First-principles data

ZnYCsSe3 (Cmcm, No. 63)
functional: vdW-DF-cx
lattice parameter along the a axis: 4.111 Å
cell length b: 15.732 Å
lattice parameter c: 10.839 Å
measured: a = 4.141, b = 15.815, c = 10.928 Å (153 K, diffraction, on the paper's own axes)

stibnite Sb2S3
functional: HSE06+D3
lattice parameter along the a axis: 11.036 Å
cell length b: 3.795 Å
lattice parameter c: 10.968 Å
measured: a = 11.33, b = 3.83, c = 11.25 Å (diffraction, on the paper's own axes)

rock-salt PbTe (Fm-3m, No. 225)
functional: optB86b-vdW
lattice parameter along the a axis: 6.505 Å
measured: a = 6.46 Å (cubic, 298 K)

Tl3PS4 (Pnma, No. 62)
functional: RPBE
remark: it relaxed far from the starting structure
lattice parameter along the a axis: 9.570 Å
cell length b: 12.716 Å
lattice parameter c: 9.637 Å
measured: a = 8.733, b = 10.849, c = 8.959 Å (diffraction, on the paper's own axes)

HgF (I4/mmm, No. 139)
functional: BLYP
lattice parameter along the a axis: 4.028 Å
lattice parameter c: 10.947 Å
measured: a = 3.66, c = 10.9 Å (calomel type (D3_1))

CaAl2Si2O7(OH)2·H2O (Cmcm)
functional: r2SCAN+rVV10
lattice parameter along the a axis: 5.802 Å
cell length b: 8.793 Å
lattice parameter c: 13.111 Å
measured: a = 5.854, b = 8.797, c = 13.139 Å (diffraction, on the paper's own axes)

Li2WO6Te (P21/c, No. 14)
functional: MS2
lattice parameter along the a axis: 5.359 Å
cell length b: 12.921 Å
lattice parameter c: 8.495 Å
lattice angle β: 125.07 deg

Cu2CaBa2Tl2O8 (I4/mmm, No. 139)
functional: HSEsol
lattice parameter along the a axis: 3.818 Å
lattice parameter c: 29.629 Å
measured: a = 3.855 Å (Tl-2212, tetragonal)

GdCd4O(BO3)3 (Cm)
functional: r²SCAN
lattice parameter along the a axis: 7.935 Å
cell length b: 15.714 Å
lattice parameter c: 3.527 Å
lattice angle β: 100.14 deg

BaH2 (Pnma)
functional: vdW-DF2
lattice parameter along the a axis: 6.969 Å
cell length b: 4.194 Å
lattice parameter c: 8.013 Å
measured: a = 6.782, b = 4.16, c = 7.843 Å (orthorhombic cotunnite-type, 298 K, Pnma setting, neutron powder diffraction, on the paper's own axes)

Ti2SrBaO6 (Fm-3m, No. 225)
functional: rev-vdW-DF2
lattice parameter along the a axis: 7.912 Å

FeOCl (Pmmn)
functional: optB88-vdW
lattice parameter along the a axis: 3.372 Å
cell length b: 3.666 Å
lattice parameter c: 7.852 Å
measured: a = 3.79 Å (on the paper's own axes)

β-RuP4
functional: GGA-PBEsol
lattice parameter along the a axis: 4.696 Å
cell length b: 7.129 Å
lattice parameter c: 7.507 Å
angle between the b and c axes: 111.22 deg
lattice angle β: 90.35 deg
interaxial angle gamma: 100.41 deg
measured: a = 4.713 Å (diffraction, on the paper's own axes)

kesterite-type SnZnCu2S4
functional: RPBE
lattice parameter along the a axis: 5.540 Å
lattice parameter c: 11.066 Å
measured: a = 5.455, c = 10.85 Å

LuCd4O10B3 (Cm, No. 8)
functional: vdW-DF2
lattice parameter along the a axis: 8.117 Å
cell length b: 16.165 Å
lattice parameter c: 3.542 Å
lattice angle β: 99.99 deg

In3Gd (Pm-3m, No. 221)
functional: rVV10
lattice parameter along the a axis: 4.698 Å
measured: a = 4.606 Å (powder, 297 K, X-ray diffraction)

antifluorite Be2C
functional: r2SCAN+D3
lattice parameter along the a axis: 4.296 Å
measured: a = 4.35 Å (CaF2 type)

Sn3HgCs2Se8 (P212121, No. 19)
functional: GGA-PBE
lattice parameter along the a axis: 8.181 Å
cell length b: 13.663 Å
lattice parameter c: 18.950 Å
measured: a = 7.92, b = 12.666, c = 18.538 Å (293 K, diffraction, on the paper's own axes)

hcp Dy
functional: vdW-DF3-opt2
lattice parameter along the a axis: 3.551 Å
lattice parameter c: 5.546 Å
measured: a = 3.591, c = 5.65 Å (hcp (α), 297 K)

KNbO3 (Pm-3m)
functional: vdW-DF3-opt2
lattice parameter along the a axis: 4.001 Å
measured: a = 4.021 Å (cubic perovskite, cubic phase, above Curie temperature)

C15 Rh2Lu
functional: B3LYP
lattice parameter along the a axis: 7.506 Å
measured: a = 7.416 Å (diffraction)

filled skutterudite Fe4LaSb12
functional: rev-vdW-DF2
lattice parameter along the a axis: 9.148 Å
measured: a = 9.139 Å

CoSc2 (I4/mcm, No. 140)
functional: r2SCAN0
lattice parameter along the a axis: 6.429 Å
lattice parameter c: 5.944 Å
measured: a = 6.377, c = 5.618 Å (X-ray diffraction)

Ga3Sc5 (P63/mcm, No. 193)
functional: vdW-DF2
lattice parameter along the a axis: 8.197 Å
lattice parameter c: 6.049 Å
measured: a = 8.067, c = 6.036 Å (Si3Mn5 type)